First-principles data

[PBEsol] CoCuIn₂ (Fm3̄m, no. 225): elastic Debye temperature θD = 267.8 K
[PBEsol] ZrSiC2 (R3m), +1.5% uniaxial strain along [0001]: lattice parameter a = 3.274 Å, c-axis lattice parameter = 17.13 Å, mass density = 4.490 g/cm3, mean nearest-neighbour (NN) spacing = 1.980 Å, minimum first-shell distance around C = 1.914 Å, maximum first-shell bond length around carbon = 2.116 Å
[PBEsol] Mg2NiAgSb2 (P-4m2): volume per atom = 20.2 Å³ per atom
[r²SCAN] hcp Cd (remark: doubtful: it relaxed to a cell whose proportions differ from the given one's by over 8%): average DOS within approximately ±0.2 eV of the Fermi level = 0.262 states/eV per atom, mean carrier speed at the Fermi energy = 12.73 10⁵ m/s, VRH shear modulus G = 18.31 GPa, polycrystalline Young's modulus (Hill) = 48.78 GPa, elastic constant C11 = 107.8 GPa, elastic constant C12 = 48.59 GPa; vs observed: shear modulus = 23 GPa, Young's modulus = 55 GPa (hcp, average), C11 = 121 GPa (hexagonal, single crystal, 293 K, ultrasonic), C12 = 40.4 GPa (hcp, single crystal, 298 K)
[r²SCAN] B1 HfC, +0.5% equibiaxial strain in (110): volume per atom = 12.6 Å³ per atom
[PBEsol] ordered YCd₀.₇₅Hg₀.₂₅ (Im3̄m, no. 229): bulk modulus B = 67 GPa
[LDA] Al₃Ag (P4/mmm, no. 123) (remark: doubtful): mean carrier speed at the Fermi energy = 9.544 10⁵ m/s
[r²SCAN] B2 ScCd (Pm-3m): electron-phonon coupling parameter = 0.245, electron mean free path (EMFP) at 300 K = 6.745 nm
[MS2] GaBP₂ (P3m1, no. 156), +3% equibiaxial strain in (0001): computed band gap = 1.02 eV
[SevenNet-0 (machine-learned potential)] IrCuAl (P3m1): bulk modulus B = 197 GPa
[PBEsol] B4 ZnO, +3.6% equibiaxial strain in (0001) (remark: without LO-TO splitting): top zone-centre optical mode = 497 cm⁻¹; vs observed: unstrained ZnO (P63mc): highest zone-centre phonon = 551.7 cm⁻¹ (single crystal, 10 K, inelastic neutron scattering)
[PBEsol] zinc-blende BAs, biaxially strained by +3% in the (001) plane, cell otherwise fixed: orientationally averaged effective hole mass (harmonic average) = 0.215 m_0, E_strain = 24.82 meV per atom, average in-plane normal stress (+ tensile, − compressive) = 9.197 GPa